Computed values

LDA predicts that Sr$_2$H$_4$SeS$_3$ [Cm, no. 8] has a volume of 20.3 A^3/atom.
r2SCAN+rVV10 predicts that the Nb-Co compound NbCo$_5$ [Cmmm, no. 65] has a volume of 11.6 A^3/atom.
HSE06 gives strontium gold zinc silicide (Sr$_2$Au$_2$ZnSi$_5$) [Amm2, no. 38] (+1% uniaxial strain along [100]) a volume of 19.9 A^3/atom.
PET-OMat-S (machine-learned potential) predicts that the Ru-Co-Al compound RuCo$_3$Al$_4$ [P4/mmm, no. 123] has a volume of 12.1 A^3/atom.
r²SCAN gives hcp Sc [P63/mmc] a volume of 24.9 A^3/atom. Measurements on it find a volume of 24.81 Å³/atom (diffraction).
PET-OMat-S (machine-learned potential) gives ordered In0.25Ga0.25Al0.5N [#166] a volume of 9.9 A^3/atom.
HSE06 gives Mg$_2$ScWS$_3$O$_3$ [P1, no. 1] a volume of 15.7 A^3/atom.
MACE-MPA-0 (machine-learned potential) gives GeSi2 [P-3m1] (+1% biaxial strain in the (0001) plane) a volume of 21.6 A^3/atom.
r²SCAN gives cadmium zinc oxide (CdZnO$_2$) [C222, no. 21] a volume of 13.8 A^3/atom.
PBEsol predicts that tin silicide (Sn$_3$Si$_7$) [I$\bar{4}$m2, no. 119] (-1% biaxial strain in the (001) plane) has a volume of 23.5 A^3/atom.
HSE06 predicts that the Sr-Au-Sn compound Sr$_2$Au$_3$Sn [R$\bar{3}$m, no. 166] has a volume of 24.4 A^3/atom.
PBEsol predicts that hexagonal Ni$_3$In (-1.6% uniaxial strain along [1-100]) has a volume of 12.4 A^3/atom.
PET-OMat-S (machine-learned potential) predicts that Ga$_2$Al$_2$AsBi$_3$ [P3m1, no. 156] has a volume of 31.2 A^3/atom.
PBEsol+U gives magnesium beryllium zinc sulfide (MgBeZn$_2$S$_4$) [P3m1, no. 156] a volume of 18.5 A^3/atom.
PBEsol gives RbSbTe$_2$ [R3m, no. 160] a volume of 36.4 A^3/atom.
LDA gives KNO$_2$ [Cm, no. 8] a volume of 16.7 A^3/atom. Experiment gives KNO2 (Cm) a volume of 18.41 Å³/atom (diffraction).
PBEsol+D3(BJ) predicts that cadmium mercury telluride (Cd$_3$HgTe$_4$) [R3m, no. 160] (+0.75% uniaxial strain along [1-100]) has a volume of 33.4 A^3/atom.
LDA predicts that Mg2HgZnS4 [P3m1] (remark: doubtful: the cell isn't fully relaxed) has a volume of 22.0 A^3/atom.
PBEsol gives the V-Ti-Re compound V$_9$TiRe$_2$ [Cmmm, no. 65] a volume of 13.3 A^3/atom.
MACE-MPA-0 (machine-learned potential) gives GeSn8C [R3m] a volume of 30.3 A^3/atom.
r²SCAN gives sodium zinc aluminum telluride (NaZn$_2$AlTe$_4$) [I$\bar{4}$2m, no. 121] a volume of 31.3 A^3/atom.
HSE06 predicts that the Ag-Hg-Ga compound AgHg$_2$Ga [R3m, no. 160] has a volume of 20.9 A^3/atom.
GFN1-xTB (tight binding) gives Pb$_5$Se$_4$Te [R$\bar{3}$m, no. 166] a volume of 26.8 A^3/atom.
HSEsol predicts that Ge$_3$Sn$_6$C [R3m, no. 160] has a volume of 26.6 A^3/atom.